According to LC-ωPBE, hexagonal perovskite Nb$_{4}$Ba$_{5}$O$_{15}$ (on the r2SCAN structure) has a calculated min. direct gap of 9.53 eV. Experimentally, it has a smallest direct gap of 3.9 eV (powder, diffuse reflectance).
According to vdW-DF3-opt2, CeTe3 (space group Cmcm) (remark: in its own antiferromagnetic order) has a total magnetic moment per atom of 0.00 μB per atom.
At the r²SCAN+rVV10 level, manganese metagermanate (space group Pbca, orthorhombic) shows a lattice parameter along the a axis of 5.444 angstrom, a lattice parameter b of 19.251 angstrom and a lattice parameter c of 9.186 angstrom. In the lab, it shows a = 5.437, b = 19.245, c = 9.228 Å (diffraction, on the paper's own axes).
At the r²SCAN0 level, grossite CA2 shows a lattice parameter along the a axis of 12.802 angstrom, a lattice parameter b of 8.835 angstrom, a lattice parameter c of 5.422 angstrom and a unit-cell angle β of 106.66 °. As measured, CaAl4O7 (C2/c) has a = 12.894, b = 8.89, c = 5.449 Å (powder, X-ray diffraction, on the paper's own axes).
At the HSE06 level, gold monoselenide (space group C2/m, monoclinic) shows a calculated min. direct gap of 1.97 eV.
At the HSE06 level, ilmenite NiTiO3 (space group R-3) (on the r2SCAN+U structure) shows a calculated min. direct gap of 4.29 eV.
According to r²SCAN+D4, cubic europium difluoride has a calculated band-gap energy of 0.06 eV.
According to PBEsol, chalcopyrite cadmium germanium phosphide (space group I-42d, tetragonal) has a ΔH$_{f}$ of -0.10 eV atom⁻¹. As measured, CdGeP2 (I-42d) has a formation enthalpy of -97.2 kJ/mol, or -0.252 eV/atom.
According to HSE06+D3, olivine lithium nickel phosphate (remark: D3 may have made this false) has a lattice parameter along the a axis of 9.966 angstrom, a lattice parameter b of 5.799 angstrom and a lattice parameter c of 4.633 angstrom. In experiments on LiNiPO4 (Pnma), a = 10.036, b = 5.856, c = 4.676 Å (powder X-ray diffraction, on the paper's own axes).
According to PBE0, brunogeierite (iron orthogermanate) has a calculated min. direct gap of 2.91 eV. As measured, Fe2GeO4 (Fd-3m) has an optical gap of 2.3 eV (spinel, single crystal, approximate, optical absorption edge).
At the revPBE+D3 level, rock-salt zirconium monocarbide shows a c$_{33}$ of 512 GPa, a c$_{44}$ of 156 GPa and a c$_{66}$ of 156 GPa. In the lab, it shows a C44 of 159.3 GPa (rock salt, single crystal).
At the HSE06+D3 level, black orthorhombic caesium lead iodide shows a calculated band-gap energy of 2.30 eV.
At the r²SCAN+rVV10 level, tetragonal FeTe (space group P4/nmm) shows a calculated min. direct gap of 0.48 eV.
According to rVV10, orthorhombic IrV has a mean atomic volume of 14.1 Å³ per atom. Experimentally, it has a volume of 13.67 Å³/atom (diffraction).
At the HSE06 level, layered VLiO$_{2}$ (remark: in its own antiferromagnetic order) shows a total magnetic moment per atom of 0.00 μB per atom.
According to r²SCANh, magnesium sulphide (space group F-43m, cubic) has a mean atomic volume of 22.6 Å³ per atom. As measured, MgS (Fm-3m) has a volume of 17.61 Å³/atom (diffraction).